Calculated properties

CdVO₃ (#63) by PBEsol => volume 16.0 Å³/atom; vs observed: CdVO3 (Pnma): volume 13.39 Å³/atom (diffraction)
Nb₂H (#21) by SOGGA => volume 12.6 Å³/atom
BaZnGa₂Al (#119), under uniaxial strain of -2% in the [001] direction by LDA => volume 20.8 Å³/atom
Hf₂TaC₃ (#164) by LDA => volume 11.6 Å³/atom
Cu₂Te₂S (#12), (001)-plane biaxial strain: +3% by SOGGA => volume 21.7 Å³/atom
WAlB₄ (#191) by r2SCAN => volume 8.6 Å³/atom
TiNb2Ni2Ru (I4/mmm) by PBEsol => volume 14.0 Å³/atom
AuLiCuPSe₄ (#82), under uniaxial strain of +1.5% in the [001] direction by PBEsol => volume 21.8 Å³/atom
Pd₂AgZn (#225), pressurized to 4 GPa by PET-OMAD-S (machine-learned potential) => volume 14.3 Å³/atom
ZrGa₂Al₃ (#115) by r2SCAN+SOC => volume 18.0 Å³/atom
Sr₂CaBN₃ (#123) by PET-OMAD-S (machine-learned potential) => volume 16.1 Å³/atom
ZrAuAl (#216) by PBEsol0 => volume 20.2 Å³/atom
Pb₂Sn₂S₃Se (#166), under uniaxial strain of -4.5% in the [0001] direction by r2SCAN+rVV10 => volume 25.5 Å³/atom
Ti₃RuCd₂ (#123) by r2SCAN => volume 17.3 Å³/atom
Hf₂PtS₅Se (#156), under uniaxial strain of +2% in the [11̄00] direction by r2SCAN+D3(BJ) => volume 21.7 Å³/atom
GaAlP₂ (#115), (110)-plane biaxial strain: -0.8% by r2SCAN => volume 20.2 Å³/atom
Au₃Ag (#25) by PBEsol => volume 16.9 Å³/atom
scheelite-type hafnium orthosilicate (#88), (110)-plane biaxial strain: +1.2% by r2SCAN => volume 9.9 Å³/atom; vs observed: unstrained HfSiO4 (I41/amd): volume 10.73 Å³/atom (diffraction)
Pb2CdSnTe4 (R3m), -1% uniaxial strain along [0001] by SevenNet-l3i5 (machine-learned potential) => volume 33.0 Å³/atom
Ir₂CdAl (#65) by PBEsol => volume 14.8 Å³/atom
VMo (#35) by PBEsol => volume 14.1 Å³/atom
InAl₅As₆ (#21) by PET-OMat-S+D3(BJ) (machine-learned potential) => volume 23.6 Å³/atom
ZnCrF6 (R-3) by HSE06 => volume 12.9 Å³/atom
Na₈SeS₃ (#221) by PET-OMAD-S (machine-learned potential) => volume 23.7 Å³/atom